transition-state theory on rev-vdW-DF2//r2SCAN+rVV10 gives the reaction O-H* + MoOCl4 → O-MoOCl3* + HCl at a full inhibitor layer of acetic acid (bound by AcOH + OH* → C2H3O2* + H2O; 3.4 per nm²), less one molecule per cell, on amorphous SiO<sub>2</sub> surface bearing 4.1 OH groups per nm² (1.45 nm² supercell, gas pressure 10 Pa) (remark: not checked against measurements; one patch of a glass that a learned potential made; the slab has a lower form; with estimated vibrations) an activation energy for reaction out of the adsorbed state from the Arrhenius equation at 400 °C of 1.11 eV, a log10 of the rate constant from the adsorbed state in s⁻¹ at 400 °C of 4.9, a log10 of the backward rate constant (s⁻¹) at 400 °C of 7.1 and a log10 of the reaction probability at 400 °C of -6.5.
scalar-relativistic CCSD(T) predicts that the isolated neutral Rb–Mo diatomic system (pair energy minus the sum of the isolated-atom energies, lowest state found) (remark: not checked against measurements) has a V(r = 1 Å) of 201.0 eV, a V(r = 1.1 Å) of 131.4 eV, a V(r = 1.2 Å) of 86.98 eV, a V(r = 1.3 Å) of 58.07 eV, a V(r = 1.4 Å) of 39.19 eV and a V(r = 1.5 Å) of 26.67 eV.
r2SCAN+rVV10 predicts that the etch step (*N)2SiF2 + HF(g) + H2O(g) → (*N)SiF3 + *NH + H2O(g) (HF breaking the Si-N back bond, with H2O as the proton's relay; once the site has reacted with 1 HF) on amorphous Si3N4 with 4.3 F and 4.3 NH per nm² (at the Si that starts bonded to F at 1.58, F at 1.58, N at 1.72 and N at 1.74 Å, whose 1.72 Å bond breaks, 1.16 nm² cell) (remark: one patch of a glass that a learned potential made; one site of one small amorphous model; the saddle covers only part of the step; the surface is metastable, as it has a lower form) has a vibrational zero-point correction to ΔE‡ with respect to the pre-reaction adsorption complex of -0.07 eV and a ZPE correction to the transition-state energy relative to the separated reactants of 0.10 eV.
r2SCAN+rVV10 gives an N atom (bonded to 2 C and Ta; one of 5 alike) of intact adsorbed Ta(NMe2)5 on hydroxylated monoclinic HfO2(-111), with 2.3 terminal OH and 2.3 bridging OH per nm² (coverage 0.76 per nm²) (remark: at best metastable, as a reacted form is lower) a shortest N–C bond length of 1.44 Å, a largest bonded N–C distance of 1.45 Å, a N–Ta bond length of 2.06 Å and a height above the topmost non-hydrogen atom of the adsorbate-free surface of 2.4 Å.
rev-vdW-DF2 gives the HCOO/Mo(111) adsorption system a minimum adsorbate–surface O–Mo distance of 2.14 Å, a longest intra-adsorbate O-C bond length of 1.29 Å and a C–H bond length in the adsorbate of 1.10 Å.
rev-vdW-DF2 on r2SCAN+rVV10 geometries predicts that one H2O molecule in amorphous Ta2O5 (at one cell's bottleneck, in a ring of 5 Ta and 5 O atoms, centred 1.7 Å from the nearest atom of the undisturbed glass, closest contact H to O 1.77 Å) (remark: not checked against measurements; a learned potential made the glass; for the intact gas, which may also react with the glass; a lower path may be missing) has an E<sub>a</sub> for permeation (highest transition state on the easiest route through the glass vs. the free gas) of 1.14 eV and a diffusion barrier (highest point on the lowest-barrier path through the glass, relative to the lowest-energy site) of 2.12 eV.
r2SCAN+rVV10 gives O-covered Ru(10-10) at a coverage of 8.7 O atoms/nm², starting from the clean surface (surface area of 0.92 nm² per cell) (remark: from a provisional projection; r2SCAN+rVV10's magnetism here may be an artefact) a mean ICOHP per O–Ru bond, added O with 3 Ru neighbours of -3.32 eV and a mean ICOBI per O–Ru bond, added O with 3 Ru neighbors of 0.47.
PBEsol ΔSCF on r2SCAN+rVV10 geometries predicts that a C atom (in C5H8O2; bonded to O and 2 C, and to Si of the surface) of reacted acetylacetone (enol) (inserted into a surface Si-Si bond) on NH<sub>2</sub>/H-terminated Si(100)-(2×1) (one of each per dimer, all NH<sub>2</sub> on the same side of the dimer row) (at a coverage of 0.85/nm²) (remark: not checked against measurements; other products may be lower) has a C 1s binding energy shift vs. gas-phase acetylacetone (reference C bonded to O and 2 C, bond lengths to non-H atoms 1.25, 1.43 and 1.50 Å) of -2.54 eV.
transition-state theory on r2SCAN+rVV10 gives the reaction SiH2(g) + CH3* → CH2(SiH3)* (insertion in a surface bond) at a surface C atom at a step's edge on otherwise H-covered 4H-SiC(0001) with bilayer steps (a neighbouring C bears H, 2.62 nm² cell) (remark: not checked against measurements) a base-10 logarithm of the rate constant (s⁻¹) at 1100 °C, with the adsorbed state as the initial state of 8.7, a base-10 logarithm of the rate constant (s⁻¹) at 1350 °C, with the adsorbed state as the initial state of 9.3 and a base-10 logarithm of the rate constant (s⁻¹) at 1600 °C, with the adsorbed state as the initial state of 9.7.
DLPNO-CCSD(T)/CBS//B3LYP-D4 plus ωB97M-V/SMD solvation gives the aqueous oxidation of the Si-Si bond of SiH2(OH)-SiH2CH3 (a cluster model of carbon-doped silicon) by H2O2 (1 M etchant, +3 explicit H2O, multi-step oxidation) (remark: this method missed its lab check) a Gibbs free energy barrier at 25 °C (largest rise from the reactants or any preceding minimum) of 114.8 kJ/mol and a per-bond log10 TST rate (rate in s⁻¹) for 1 M etchant at T = 25 °C of -7.3.
rev-vdW-DF2 gives solid Sr(C9H10BN6)2 (C9H10BN6 has SMILES c1cnn([BH-](n2cccn2)n2cccn2)c1) (molecular crystal, space group P21/c, 4 formula units per primitive cell) a volumetric mass density of 1.469 g/cm³ and a lattice parameter (unique axis) of 14.855 Å.
r2SCAN ΔSCF on r2SCAN+rVV10 geometries gives a surface Rh atom (bonded to 9 Rh, and to 2 C of the adsorbate; 0.1 Å below the adsorbate-free surface's top heavy atom; one of 2 alike) beside intact adsorbed benzotriazole on pristine Rh(111) (at a coverage of 1.01/nm²) (remark: its lab check passed, but had no case like this) a Rh 3d5/2 core-level binding energy relative to E<sub>F</sub> (calibrated against one experimental peak) of 307.00 eV, a Rh 3d5/2 CLS relative to the substrate component of -0.22 eV, a Rh 3d5/2 core-level shift excluding final-state screening, relative to the same line of the substrate of -0.46 eV and a relaxation contribution to the Rh 3d5/2 chemical shift with respect to the substrate peak of 0.24 eV.
r2SCAN-D4//ωB97X-D3(BJ) predicts that electron-impact ion-pair formation from gas-phase Zn(OAc) giving Zn⁺ + OAc⁻ (remark: not checked against measurements) has a thermodynamic energy threshold E<sub>thr</sub> at 0 K of 8.53 eV.
r2SCAN-D4//ωB97X-D3(BJ) gives the gas-phase dissociative ionization e⁻ + AlMe2(OEt) → AlMe2⁺ + OEt + 2 e⁻ (remark: not checked against measurements; a structure keeps a stray imaginary mode) a thermodynamic energy threshold E<sub>thr</sub> at 0 K of 10.95 eV.
HSE06-D3(BJ)//r2SCAN+rVV10 predicts that the reaction C6H6N* + H2 → aniline + H* at a full inhibitor layer of aniline (bound by aniline + OH* → C6H6N* + H2O; 4.2 per nm²) on Cu2O(100) with 5.6 bridging OH per nm² (a model of copper's native oxide) (1.43 nm² cell) (remark: r2SCAN+rVV10 missed its lab check on layers' densities and losses; a higher saddle may lie on the way; a lower path may exist) has an apparent activation energy relative to the separated reactants of 1.62 eV and a largest on-path barrier, referenced to a local minimum along the path of 1.60 eV.
r2SCAN ΔSCF gives the O atom (of those within 4 Å) whose 1s level changes most at interstitial H (charge -1) in a-InGaZnO (In:Ga:Zn = 2:1:1) (remark: not checked against measurements; a learned potential made the glass; some sites include a lasting rearrangement of the glass; most sites probably have a lower form) a 1σ of the O 1s CLS (N = 27 sites) of 0.40 eV.
r2SCAN+rVV10//rev-vdW-DF2 gives the reaction WBr5* → WBr4* + Br* on Si-terminated tetragonal WSi2(112) (remark: this method puts whole depositions too far uphill; the surface itself rearranges) an energy change of the surface reaction, each species adsorbed on its own of -0.44 eV.
DFT (r2SCAN) predicts that Ir on Al's site in α-Al2O3 (R-3c) (net spin 2 μB at charge +2 and 1 μB at charge +1) (remark: such values missed their lab check) has a Franck–Condon shift d<sub>FC</sub> in charge state +2, from the geometry of charge state +1 of 0.86 eV, a Huang-Rhys parameter for charge state +2, from the relaxed geometry of charge state +1 of 10, a ħω_eff, charge state q = +2, along the +2/+1 configuration coordinate of 68 meV, a Franck–Condon shift d<sub>FC</sub> in charge state +1, from the geometry of charge state +2 of 0.93 eV, a Huang-Rhys parameter for charge state +1, from the relaxed geometry of charge state +2 of 11 and a ħω_eff, charge state q = +1, along the +2/+1 configuration coordinate of 70 meV.
r2SCAN+rVV10 predicts that an isolated Pt adatom on Pt(111) carrying one O atom per four surface atoms (remark: this method missed its lab check on metal adatoms; the adatom is metastable, as it's lower once it enters or rearranges the surface; the program warned about an electronic state; the added element's arrangement is assumed) has an energy change on adsorbing an isolated atom on the surface (negative if bound) of -4.253 eV.
LAK on r2SCAN geometries predicts that an O atom (neighbours Ga at 1.82 Å (which has 4 O), Ga at 1.85 Å (3 O), Zn at 1.97 Å (4 O); 3.39 Å from the defect) at an O vacancy (charge +1; the missing O was bonded to 2 Ga and 1 Zn; nearest metals Ga at 1.9 Å, Zn at 2.6 Å, Ga at 2.9 Å, Zn at 3.1 Å and Zn at 3.2 Å) in amorphous In-Ga-Zn oxide (In:Ga:Zn = 1:1:2) (remark: a learned potential made the glass; this form is never the stable one in HSE06) has a N<sub>s</sub>↑ − N<sub>s</sub>↓ in the atom's PAW sphere of 0.008 electrons and a n<sub>p</sub>↑ − n<sub>p</sub>↓ within the atomic PAW sphere of 0.060 electrons.
optB88-vdW//rev-vdW-DF2 predicts that the reaction PF3* → PF2* + F* on Si-terminated CoSi2(111) (remark: the same calculation in rev-vdW-DF2 missed its lab check) has an E<sub>TS</sub> − E<sub>IS</sub>, with the adsorbed reactant as initial state of 0.99 eV and a saddle-point energy with respect to the gaseous reactant of -0.19 eV.
hybrid DFT (HSE06) predicts that the V<sub>As</sub>-V<sub>Al</sub> associate in zincblende aluminum arsenide (F-43m) (global-minimum configuration found for each charge state) (remark: not checked against measurements) has a V<sub>rel</sub> (q = 0) of -0.2 Å^3, a slope of the defect formation energy versus biaxial strain in the (001) plane (tensile positive) for charge state 0 of 1 meV/%, a strain derivative of the defect formation energy for uniaxial stress along [110] (tensile strain positive), charge state 0, minimum over defect orientations of -15 meV/% and a highest slope of formation energy vs. tensile strain among defect orientations, uniaxial stress along [110], charge 0 of 16 meV/%.
RPBE//rev-vdW-DF2 gives the reaction Mo(N(CH3)2)2(NH3)* → Mo(N(CH3)2)2* + NH3* on Mo/N-terminated β-Mo2N(001) (remark: this method puts whole depositions too far uphill; the program warned about an electronic state) an energy change of the surface reaction, each species adsorbed on its own of -0.12 eV.
RPBE//rev-vdW-DF2 gives CO adsorbed on Al/Ni-terminated NiAl(110) (remark: the same calculation in rev-vdW-DF2 missed its lab check) an adsorption energy ΔE<sub>ads</sub> (exothermic negative) of -0.92 eV and an E<sub>f</sub> [CH<sub>4</sub>(g)/H<sub>2</sub>O(g)/H<sub>2</sub>(g) reference] of 1.79 eV.
r2SCAN+rVV10 predicts that initially clean α-MoO<sub>3</sub>(010) after 1:2 replacement of oxygen by fluorine (5.4 O nm⁻² replaced) (surface area of 1.29 nm² per cell) (remark: a rebuilt layer, which a real surface needn't reach; from a provisional projection; the slab may be too thin) has an avg. ICOHP (Mo–O back bonds, intact), before modification, surface Mo binding 1 added F of -5.71 eV and a mean ICOHP of the intact Mo–O back bonds after modification, for surface Mo bonded to 1 added F of -5.84 eV.
rev-vdW-DF2 predicts that the SiHN(CH<sub>3</sub>)<sub>2</sub>* fragmentation step giving N(CH<sub>3</sub>)<sub>2</sub>* + SiH* on a NiSi(111) slab with an Ni/Si mixed termination has a length of the breaking N-Si bond in the transition state of 2.64 Å, a transition-state imaginary-mode wavenumber with immobile slab atoms, sign dropped of 19 cm⁻¹, a net Bader charge on the adsorbate in the activated complex of -0.58 e and a ZPE correction to the forward barrier of -0.04 eV.
ωB97M-V//ωB97X-D3(BJ) gives the dissociation of an isolated WO<sub>2</sub>Br<sub>2</sub> molecule into WO<sub>2</sub>Br and Br⁻ upon capture of a free electron (remark: not checked against measurements) a thermodynamic energy threshold E<sub>thr</sub> at 0 K of 0.59 eV.
DFT (r2SCAN) predicts that LaIrSi (P213) has a lattice parameter a of 6.412 Å. Experimentally, it has a = 6.377 Å (cubic LaIrSi type, X-ray powder diffraction).
HSE06 on r2SCAN geometries predicts that an H atom (neighbours Ga at 1.70 Å (which has 3 O), Ga at 1.73 Å (3 O); nearest O at 2.65 and 2.68 Å) at an O vacancy holding one H (charge 0; as H on metal; the missing O was bonded to 2 Ga and 1 Zn; nearest metals Ga at 1.9 Å, Ga at 2.0 Å, Ga at 2.5 Å, Zn at 2.5 Å and Zn at 3.1 Å) in amorphous Ga-Zn oxide (Ga:Zn = 1:5) (remark: not checked against measurements; a learned potential made the glass; this form is never the stable one in HSE06) has a one-third of the trace of the ¹H hyperfine tensor of 20 MHz, a principal hyperfine parameter A<sub>ii</sub> of ¹H (smallest in magnitude) of 16.4 MHz, a principal ¹H hyperfine coupling constant of intermediate magnitude of 17.4 MHz and a principal value of A(¹H) with the largest magnitude of 26.1 MHz.
HSE06 on r2SCAN+rVV10 geometries gives monolayer α-In<sub>2</sub>Se<sub>3</sub> (biaxial strain of +2%, optimized from a polar starting geometry, lower metal four-coordinate and upper metal six-coordinate) (remark: not checked against measurements) an out-of-plane 2D polarization (positive upward) of -12.00 pC/m and an electric potential of the vacuum above relative to the vacuum below of -1.355 V.
transition-state theory on r2SCAN+rVV10 predicts that the reaction [C6H13S]* + HfCp(NMe2)3 → NMe2* + [C6H13S]Hf(C5H5)(NMe2)2 (HfCp(NMe2)3 = (cyclopentadienyl)tris(dimethylamido)hafnium) at a full inhibitor layer of hexanethiol (bound by HexSH → C6H13S* + ½ H2; 6.1 per nm²), less one molecule per cell, on bare W(110) surface (1.48 nm² supercell, gas pressure 10 Pa) (remark: not checked against measurements; from a constrained structure, not a true saddle; the final products' energy is unknown; the reference layer relaxed to a lower form; with estimated vibrations) has a log10(r<sub>net</sub> / s⁻¹) per site at 150 °C, competing reactions neglected of -82.0, a log10(r<sub>net</sub> / s⁻¹) per site at 250 °C, competing reactions neglected of -67.7 and a log10(r<sub>net</sub> / s⁻¹) per site at 350 °C, competing reactions neglected of -57.9.
LAK ΔSCF on r2SCAN geometries predicts that an O atom (neighbours Ga at 1.86 Å (which has 5 O), Ga at 1.93 Å (4 O), Ga at 1.99 Å (4 O), Zn at 2.38 Å (5 O); 2.2 Å from the defect) at an O vacancy holding one H (charge +1; as H on metal; the missing O was bonded to 3 Ga; nearest metals Ga at 1.8 Å, Ga at 2.0 Å, Ga at 2.2 Å, Ga at 3.1 Å and Zn at 3.1 Å) in amorphous In-Ga-Zn oxide (In:Ga:Zn = 1:4:1) (remark: not checked against measurements; a learned potential made the glass; without the cell's charged background, about 0.2 eV higher per unit of positive charge) has an O 1s XPS binding energy shift vs. the mean over O atoms in the defect-free film of 1.00 eV.